r2SCAN+U predicts that V₂BeO₄ [I4₁/a, #88] has a volume of 9 Å³/atom.

DFT (r2SCAN) predicts that CoMnB [Amm2, #38] has a formation energy of -0.3 eV/atom.

DFT (r2SCAN) gives PdNa₃O₂ [Ibam, #72] a density of 4.19 g/cm³, a cohesive energy of 3.30 eV/atom and a states at Fermi level of 0.687 per eV per atom.

r2SCAN linear response, mean field gives Cs4MnPF3 [P4/nmm] (transition: Néel) a mean-field Néel temperature by linear response of 1101 K.

r2SCAN+rVV10 predicts that ZrLa₂N₂S₂ [I4/mmm, #139] has a net magnetic moment of 0.0 μB/atom.

DFT-PBE predicts that EuRbS₂ [R-3m, #166] has a largest atomic moment of 6.34 μB, a magnetisation of 0.60 T, a size of the spin polarisation at Fermi level of 100 % and a lead of parallel spins over the best other order of 1 meV per magnetic atom.

a learned potential, on a structure that the potential relaxed and DFT didn't gives MgH₈SO₈ [C2, #5] a volume by a learned potential, on a structure that it relaxed and DFT didn't of 8.46 Å³ per atom, a formation energy by a learned potential, on a structure that it relaxed and DFT didn't of -1.486 eV per atom and an energy above rivals by a learned potential, on a structure that it relaxed and DFT didn't of 35 meV per atom. Experimentally, MgH8SO8 (P21/c) has a volume of 8.84 Å³/atom (diffraction). Experimentally, MgH8SO8 (P21/c) has a formation enthalpy of -595.5 kcal/mol, or -1.435 eV/atom.

HSEsol gives NaCsP₃ [Fmmm, #69] a net magnetic moment of 0.0 μB/atom.

r2SCAN+rVV10 gives H₇O₁₇K₃S₄ [P1, #1] a calculated least direct gap of 6.52 eV.

DFT (r2SCAN) gives PtLiCs [P4/nmm, #129] a formation energy of -0.2 eV/atom.

r2SCAN+U predicts that ZnNiO2 [R-3m] has a shear modulus of 85 GPa and a Young's modulus of 225 GPa.

r2SCAN+rVV10 gives Ra2HgBi2 [Ibam] a net magnetic moment of 0.0 μB/atom.

DFT (r2SCAN) predicts that NaZrS2 [P63/mmc] has a shear modulus of 35 GPa and a Young's modulus of 89 GPa.

DFT (r2SCAN) gives BaFeC₂O₆ [R-3, #148] a calculated band gap of 0.9 eV.

DFT (r2SCAN) gives barite-type EuSO₄ a formation energy of -2.3 eV/atom.

DFT (r2SCAN) gives Pt₃Ti₈B₆ [Cmmm, #65] a net magnetic moment of 0.0 μB/atom.

PBE+U linear response, Monte Carlo gives ZrCuSiAs-type MnLaAsO [P4/nmm, #129] (transition: Néel) a Néel temperature by linear response of 237 K. In experiments on MnLaAsO (P4/nmm), the Néel temperature is 360 K (ZrCuSiAs type).

DFT (r2SCAN) gives KClO4 [P41212] (no spin) a volume of 15 Å³/atom. When KClO4 (Pnma) is measured, the volume is 14.80 Å³/atom (120 K, diffraction).

DFT (r2SCAN) gives BeLi₂H₄ [F-43m, #216] a density of 0.63 g/cm³ and a cohesive energy of 2.47 eV/atom.

hybrid DFT (HSE06) predicts that Mg₇LaNaAs₆ [P312, #149] has a calculated least direct gap of 1.49 eV.

DFT (r2SCAN) predicts that Heusler GaZrNi₂ [Fm-3m, #225] has a formation energy of -0.5 eV/atom.

hybrid DFT (HSE06) gives Sr₂CsCl₅ [Imm2, #44] a calculated least direct gap of 6.11 eV.

r2SCAN+rVV10 gives MnS₂ [P-3m1, #164] a volume of 18 Å³/atom. When MnS2 (Pa-3) is measured, the volume is 18.76 Å³/atom (diffraction).

r2SCAN+D4 predicts that AsPS₂Br₄ [P1, #1] has a volume of 33 Å³/atom.